Computed values

compound & symmetry & system & method & remark & calculated band gap [eV] & expt. \\
\hline
ordered Hg0.2Mg0.8Se0.4Te0.6 & No. 160 & +0.8% uniaxial strain parallel to [11-20] & GW (G0W0 from r2SCAN) & - & 1.80 & - \\
Cr3As2O8 & No. 2 & with the lattice vectors of Cu3As2O8 & HSE06 & - & 2.83 & - \\
Au2SrGeS2Se2 & No. 18 & ordered P21212 structure with 46% unlike-atom pairs & EV93 & doubtful: the cells may differ in a second way, such as a distortion that only some of them made, so their differences needn't come from the stated change & 1.96 & - \\
ordered In0.25Al0.75Sb & No. 69 & - & HSE06 & - & 0.00 & - \\
B1 yttrium(III) nitride & - & (110) plane strained biaxially by -1.6% & QSGW & - & 1.23 & unstrained YN (Fm-3m): band gap = 1.5 eV \\
Zn2AgSr2Sb3 & No. 194 & at 0.5 GPa & HSE06 & - & 0.00 & - \\
SnPb7S6Se2 & No. 10 & (100) plane strained biaxially by -1.5% & LDA & doubtful: the gap is so narrow that the bands may be crossed or inverted & 0.02 & - \\
niobium(IV) selenide & No. 194 & - & r2SCAN+rVV10 & - & 0.00 & NbSe2 (P-6m2): band gap = 0 eV (a metal, no gap) \\
Au5Mo3 & No. 25 & - & WC & - & 0.00 & - \\
Zn4CoRu3La2 & No. 115 & - & PBEsol & - & 0.00 & - \\
CrB & Cmcm & +4.5% shear strain between [001] and [100] & optB88-vdW & - & 0.00 & unstrained CrB (orthorhombic, Bf type, Cmcm): band gap = 0 eV (metallic, no gap) \\
NbHfSe2Te2 & No. 12 & (100) plane strained biaxially by -1% & rev-vdW-DF2 & - & 0.00 & - \\
B8P6SbAs & No. 38 & -1.2% uniaxial strain parallel to [001] & HSE06 & - & 1.64 & - \\
C14H8Fe2N6O4S4 & No. 2 & - & HSE06+D3 & - & 3.05 & - \\
ordered Hf0.5Zr0.5Ta2MoC3 & No. 6 & +1.5% biaxial strain in (010), no Poisson relaxation & HSE06 & - & 0.00 & - \\
PtSSe & No. 166 & ordered R-3m structure with 38% unlike-atom pairs & rev-vdW-DF2 & - & 0.00 & - \\
Bi2SnHf6 & No. 189 & uniaxially strained by +3% along [0001], zero transverse strain & HSE06 & - & 0.00 & - \\
magnesium boronitride & No. 123 & (100) plane strained biaxially by +1.5% & GW (G0W0 from r2SCAN) & - & 1.72 & - \\
TaHf2Te6 & No. 12 & - & BEEF-vdW & - & 0.00 & - \\
VZr5C6 & No. 12 & (001) plane strained biaxially by -1.5% & r2SCAN & - & 0.00 & - \\
ReVMo2Te8 & No. 44 & (010) plane strained biaxially by +1% & GW (G0W0 from r2SCAN) & - & 0.71 & - \\
PdBa2Te & No. 166 & - & optB86b-vdW & - & 0.71 & - \\
hafnium trisulphide & No. 63 & (010) plane strained biaxially by +1% & HLE17 & - & 1.55 & unstrained HfS3 (P21/m): band gap = 1.95 eV \\
DyCsSe2 & R-3m & - & HISS & doubtful: the run may have ended in a false, metastable or unconverged electronic or spin state & 0.00 & - \\
V3Se2Te4 & No. 156 & non-spin-polarized & r2SCAN & - & 0.00 & - \\
C28H20N2O2S2 & No. 14 & at 0.5 GPa & HSE06+D3(BJ) & - & 1.75 & - \\
ordered AlP0.25As0.25Sb0.5 & No. 8 & - & GW (G0W0 from r2SCAN) & - & 1.60 & - \\
MoTlOCl4 & C2 & +1% uniaxial strain along [001] & HSE06 & - & 1.69 & - \\
C4H6N2S2Si & Pmmn & - & HISS & - & 5.35 & - \\
KCdBiBr6 & P312 & - & HSE06 & - & 4.36 & - \\
TaHfO4 & No. 113 & - & mBEEF & - & 0.00 & - \\
ZrSn2Se5Te & No. 156 & - & HSE06 & - & 0.00 & - \\